DFT results

Within PET-OMAD-S (machine-learned potential), Pb2SnZnS4 (#6) is found to have a volume of 26.9 Å³/atom.
cubic perovskite CaCrO3 was studied in PET-OMat-S (machine-learned potential) (remark: not the ground state), where its volume equals 11.0 Å³/atom.
Within HSE06, ordered AlAs0.25Sb0.75 (#42) is found to have a volume of 27.6 Å³/atom.
Within PET-OMAD-S+D3(BJ) (machine-learned potential), InBr (#63) ((010) biaxial strain, ε = -4.5%) is found to have a volume of 27.4 Å³/atom. In the lab, unstrained InBr (Cmcm) shows a volume of 32.67 Å³/atom (diffraction).